Calculated properties

Compound, Symmetry, Functional, Result, measured
hexagonal ScCo₆Si₄, "P6̄m2, #187", r²SCAN, magnetisation 0.023 T; spin polarisation at Fermi level -1 %, -
triclinic SrCuCr₂O₈, "P1̄, #2", r²SCAN, magnetisation 0.078 T, -
Ba4Ag6F19, I23, r²SCAN, magnetisation 0.13 T; spin polarisation at Fermi level -100 %, -
CuC32N8Cl16, C2/m, r2SCAN+rVV10, magnetisation 0.014 T, -
rhombohedral Am₆VO₁₂, "R3̄, #148", r²SCAN, magnetisation 1.52 T; spin polarisation at Fermi level 100 %, -
orthorhombic NiPaU₂S₅, "Cmc2₁, #36", r²SCAN, magnetisation 0.43 T; spin polarisation at Fermi level 66 %, -
NaTiP2O7, P21/c, r2SCAN+U, magnetisation 0.085 T, -
CeTcIrSi2, I-4m2, r²SCAN, magnetisation 0.14 T; spin polarisation at Fermi level 28 %, -
tetragonal ScVRh₄Ga₂, "P4/mmm, #123", r²SCAN, magnetisation 0.20 T; spin polarisation at Fermi level 75 %, -
NaAu2O4, I41/a, r²SCAN, magnetisation 0.12 T; spin polarisation at Fermi level -100 %, -
cubic Li₄Au₃F₁₂, "Im3̄, #204", r²SCAN, magnetisation 0.051 T; spin polarisation at Fermi level 100 %, -
monoclinic Mn₃F₈, "Cc, #9", r2SCAN+U+rVV10, magnetisation 1.05 T, -
tetragonal SrNiRuAs₂, "I4̄m2, #119", r²SCAN, magnetisation 0.058 T; spin polarisation at Fermi level 37 %, -
Fr2OsCl6, Fm-3m, r2SCAN+rVV10, magnetisation 0.086 T, -
monoclinic RbMo₂PoO₈, "C2/c, #15", r²SCAN, magnetisation 0.072 T; spin polarisation at Fermi level 95 %, -
orthorhombic Ni₆Rh₅Cu, "Cmmm, #65", r²SCAN, magnetisation 0.79 T; spin polarisation at Fermi level -47 %, -
tetragonal UCoAs₂, "P4/nmm, #129", r²SCAN, magnetisation 0.094 T; spin polarisation at Fermi level 49 %, net moment = 0.45 μB/atom (roughly)
Ca5Ag2Bi, I4/mcm, r²SCAN, magnetisation 0.021 T; spin polarisation at Fermi level 23 %, -
Sc2MgZr3, Cmcm, r²SCAN, magnetisation 0.12 T; spin polarisation at Fermi level 22 %, -
trigonal RbNiCrCl₆, "P312, #149", r2SCAN+U+rVV10, magnetisation 0.048 T, -
La5Si2Bi2, Cmce, r2SCAN+rVV10, magnetisation 0.094 T; spin polarisation at Fermi level 8 %, -
trigonal Pb₃Mn₅V₂O₁₆, "P3̄m1, #164", r2SCAN+U, magnetisation 0.68 T, -
cubic AuCr₂Se₄, "Fd3̄m, #227", r²SCAN, magnetisation 0.42 T; spin polarisation at Fermi level 47 %, -
tetragonal PaFeAsN, "P4/nmm, #129", r²SCAN, magnetisation 0.55 T; spin polarisation at Fermi level -77 %, -